Compound & Space group & Case & Theory & Remark & Result & expt. \\
\hline
NbSi3C2Ge2 & P3m1, #156 & external pressure of 6 GPa & GFN1-xTB (tight binding) & - & D(E) averaged from about 0.2 eV below to about 0.2 eV above E_F 0.643 states/eV per atom & - \\
scandium copper indium oxide (ScCu2InO4) & P2/m, #10 & - & PBE+U & - & theoretical E_g (direct) 1.595 eV & - \\
Sc4N3F3 & C2, #5 & -2% uniaxial deformation along [100] & DFT (PBEsol) & - & m_e* 1.99 mₑ & - \\
2H-silicon carbide & - & input structure: wurtzite (B4) & rSCAN & doubtful: it includes the strain energy of another functional's geometry & E − E(R3m) 3.97 meV/atom & - \\
SnSi5C6 & P3m1, #156 & - & DFT (PBE) & - & m_e* 0.45 mₑ & - \\
Li2MgGa intermetallic & P63/mmc, #194 & - & DFT (PBEsol) & without LO-TO splitting & ω_max(Γ) 386 cm^-1 & - \\
Ge3Si2C & P3m1, #156 & - & GFN1-xTB (tight binding) & - & lowest zone-center optical phonon frequency (negative if imaginary) 55.72 cm^-1 & - \\
ordered CdS0.25Se0.5Te0.25 & Pm, #6 & - & PET-MAD-S 1.6 (machine-learned potential) & - & polycrystalline shear modulus in the Voigt-Reuss-Hill approximation 13.57 GPa; Hill-averaged Young's modulus 37.11 GPa & - \\
cesium lead selenide (Cs2PbSe3) & C2/m, #12 & - & DFT-LDA & - & volume per atom 38 Å^3/atom & - \\
BeO (beryllium oxide) & F-43m, #216 & +1.6% biaxial strain in (111), no Poisson relaxation & DFT (PBEsol) & - & theoretical band gap E_g 6.5 eV & unstrained BeO (wurtzite, P63mc): band gap 10.6 eV \\
Al4P2AsSb & P-42m & - & DFT-LDA & - & theoretical E_g (direct) 0.550 eV & - \\
copper tantalum sulfide (CuTaS3) & Pnma, #62 & (001) biaxial strain, ε = +0.5% & MACE-MPA-0 (machine-learned potential) & - & volume per atom 21 Å^3/atom & unstrained CuTaS3 (Pnma): volume 19.80 Å³/atom (diffraction) \\
Ta2O5 (tantalum pentoxide) & Pmmn, #59 & (100) biaxial strain, ε = +1% & DFT (PBEsol) & - & distance from tantalum to the furthest atom in its first coordination sphere 2.216 Å; strain component in the direction normal to (100) -0.789 % & - \\
Ge2InSbTe5 & Cm & - & PET-OMat-S (machine-learned potential) & - & enthalpy of formation -0.1 eV per atom & - \\
CuWMoAl & F-43m & - & SevenNet-l3i5 (machine-learned potential) & - & elastic stiffness constant C11 179.4 GPa; elastic stiffness constant C12 180.3 GPa; elastic stiffness constant C44 61.25 GPa & - \\
scandium aluminum oxide (ScAl3O6) & Cm, #8 & (100) biaxial strain, ε = +2.4% & r2SCAN meta-GGA & - & cell length a 11.92 Å; lattice constant b 3.089 Å; lattice constant c 5.893 Å; D_calc 3.500 g/cm3; mean nearest-neighbour distance 1.824 Å; shortest bond length from Al to its first coordination sphere 1.768 Å & - \\
Al3GaO6 & R3 & - & PBE0 & - & theoretical band gap E_g 7.1 eV & Al3GaO6 (alloy, R-3c): band gap 7.88 eV (film, XPS energy-loss onset) \\
ε-Hf3N2 & - & (0001) biaxial strain, ε = -1% & rev-vdW-DF2 & - & D(E) averaged from about 0.2 eV below to about 0.2 eV above E_F 0.326 states/eV per atom; energy difference ΔE with respect to the unstrained lattice 4.004 meV/atom; average in-plane stress (tensile positive) -4.646 GPa & - \\
LaAlO3 (lanthanum aluminate) & P3m1, #156 & - & B3LYP & - & theoretical E_g (direct) 4.674 eV & LaAlO3 (perovskite, R-3c): band gap 5.6 eV \\
ordered In0.5Al0.5P0.5As0.5 & R3m, #160 & (0001) biaxial strain, ε = -1.5% & SevenNet-l3i5 (machine-learned potential) & - & lowest zone-center optical phonon frequency (negative if imaginary) 74.95 cm^-1 & - \\
AgCuAuSn intermetallic & F-43m, #216 & - & DFT-LDA & - & mean Fermi speed 11.20 10⁵ m/s & - \\
rock-salt hafnium nitride & - & - & rSCAN & - & volume per atom 12 Å^3/atom & volume 11.53 Å³/atom (diffraction) \\
gallium vanadium carbide (GaVC2) & Cm, #8 & (001) biaxial strain, ε = +4.5% & HSEsol & - & theoretical band gap E_g 0.7 eV & - \\
ordered TiSi0.25Ge0.75 & Pmm2, #25 & - & DFT (PBEsol) & - & enthalpy of formation -0.4 eV per atom & - \\
strontium aluminum zirconium oxide (SrAl2ZrO6) & I-42m, #121 & - & mBJ & - & theoretical band gap E_g 3.9 eV & - \\
Sr2MgGe2O7 melilite & - & +0.5% uniaxial deformation along [001] & rSCAN & - & m_e* 0.42 mₑ & - \\
ordered Sr0.5Ca0.5Hf0.5Zr0.5O3 & F-43m, #216 & external pressure of 12 GPa & DFT (PBEsol) & - & m_e* 0.47 mₑ & - \\
BaCoFeF7 & C2 & - & r2SCAN meta-GGA & - & largest on-site spin moment 4.250 μ_B & - \\
CdS & - & sheet & DFT (PBEsol) & - & ionization potential 5.2 eV & - \\
ordered VGe0.5Sn0.5 & R3m, #160 & - & DFT (PBEsol) & - & enthalpy of formation 0.4 eV per atom & - \\
GaSbTe3 & Cc, #9 & - & SevenNet-l3i5 (machine-learned potential) & without LO-TO splitting & ω_max(Γ) 190 cm^-1 & - \\
tantalum tungsten sulfide (TaW3S8) & Pmm2, #25 & - & r²SCAN+D3(BJ) & - & cell length a 3.210 Å; lattice constant b 12.27 Å; lattice constant c 5.566 Å; D_calc 7.494 g/cm3; mean nearest-neighbour distance 2.413 Å; shortest bond length from W to its first coordination sphere 2.407 Å & - \\